SevenNet-l3i5 (machine-learned potential) gives Ga substituting for Pt in Pt2In3 (space group P-3m1) (1 in 12) an energy of substitution of 1.50 eV.
HSE06 predicts that trigonal CdHgTe2 (space group P3m1) has a theoretical widest DOS gap near the Fermi level EF of 0.575 eV and a theoretical HOMO-LUMO gap of 0.575 eV.
r2SCAN+SOC predicts that a neutral In vacancy in Hf3Rh2In3 (space group P31m) (48-atom cell) has an electronic density of states near the Fermi level (within about 0.4 eV) of 0.450 states/eV per atom.
PBEsol+DMFT predicts that Co2PdNi2 (space group R-3m) has a theoretical band gap of 0.00 eV.
r2SCAN+D3(BJ) gives a sheet of tetragonal V2Se (space group P4/nmm) (3L) an electron work function of 4.07 eV.
r2SCAN gives the (110) surface of NbMoGe4 (space group C2/m) (9.3 Å film) a specific surface energy of 1.66 J/m2.
PBEsol gives the orthorhombic Ba3Sr(001) surface (space group Cmcm) (t_film = 13.7 Å) a specific surface energy of 0.38 J/m2.
r2SCAN+SOC gives rhombohedral Zr5S8 (space group R-3m) (remark: doubtful) an electronic density of states near the Fermi level (within about 0.4 eV) of 0.409 states/eV per atom.
PBEsol gives orthorhombic HfZr2PtAu2Al3 (space group Amm2) a bulk modulus K of 155 GPa.
PBEsol gives a neutral vacancy on the calcium sublattice in tetragonal CaZrIr2 (space group P4/mmm) (32-site supercell) an electronic density of states near the Fermi level (within about 0.4 eV) of 0.390 states/eV per atom.
PBEsol gives a neutral Ag-on-In antisite (5-fold site) in Ba2AgIn3Sn4 (space group P-4m2) (30-atom cell) an electronic density of states near the Fermi level (within about 0.4 eV) of 0.361 states/eV per atom.
r2SCAN predicts that tetragonal In12GaSn3 (space group P4/mmm) (remark: doubtful) has an electronic density of states near the Fermi level (within about 0.4 eV) of 0.485 states/eV per atom.
PBEsol gives lead substituting for chromium in cubic Laves phase TaCr2 (1 in every 16 substituted) an electronic density of states near the Fermi level (within about 0.4 eV) of 0.941 states/eV per atom.
r2SCAN predicts that monoclinic Mg2Cd3STe4 (space group Cm) (remark: doubtful) has a directional harmonic mean hole mass ⟨1/mh*⟩⁻¹ of 0.353 m₀.
TASK gives the (11-20) surface of YInSn (space group P3m1) (6.9 Å film) (remark: doubtful) an electron work function of 3.97 eV.
rev-vdW-DF2 gives a sheet of CoPtSe4 (space group C2/m) (1 layer) an electron work function of 5.63 eV.
r2SCAN gives CsHg2TlTe3Se (space group P1) a Se–neighbour distance averaged over the 2 closest atoms of 2.598 Å.
OFR2 gives the monoclinic NiAgZn4(100) surface (space group C2/m) (t_film = 17.2 Å) (remark: doubtful: it includes the strain energy of another functional's geometry) a specific surface energy of 0.96 J/m2.
BEEF-vdW gives orthorhombic La2AgIr3Ge4 (space group C222) an electronic density of states near the Fermi level (within about 0.4 eV) of 0.611 states/eV per atom.
r2SCAN+rVV10 gives the (100) surface of D022 TaNi3 (space group I4/mmm) (5.4 Å film) a specific surface energy of 3.36 J/m2.
PET-MAD-S 1.6 (machine-learned potential) gives a neutral vacancy on the nitrogen sublattice (site 1 of 3) in monoclinic Hf3Zr3CN3 (space group Cm) (30 atoms per supercell, pure elements as reference) a formation energy E_f of 3.40 eV.
r2SCAN predicts that beryllium substituting for cadmium in stannite copper cadmium tin sulphide (space group I-42m) (1 in every 4 substituted) has a theoretical widest DOS gap near the Fermi level EF of 0.421 eV and a theoretical HOMO-LUMO gap of 0.258 eV. As measured, undoped Cu2CdSnS4 (tetragonal, I-42m) has a band gap of 1.4 eV.
TPSS gives the monoclinic OsBiSe(010) surface (space group P21/c) (t_film = 12.8 Å) an electron affinity χ of 4.31 eV.
HSE06 predicts that tin substituting for vanadium in orthorhombic scandium orthovanadate (space group Cmcm) (1 in every 6 substituted) has a theoretical widest DOS gap near the Fermi level EF of 3.325 eV, a theoretical HOMO-LUMO gap of 0.409 eV, a net spin magnetic moment per cell of 1 Bohr magnetons and a largest single-site spin moment (m_max) of 0.436 Bohr magnetons. As measured, undoped ScVO4 (I41/amd) has an optical gap of 3.49 eV (77 K, lowest band of the luminescence excitation spectrum).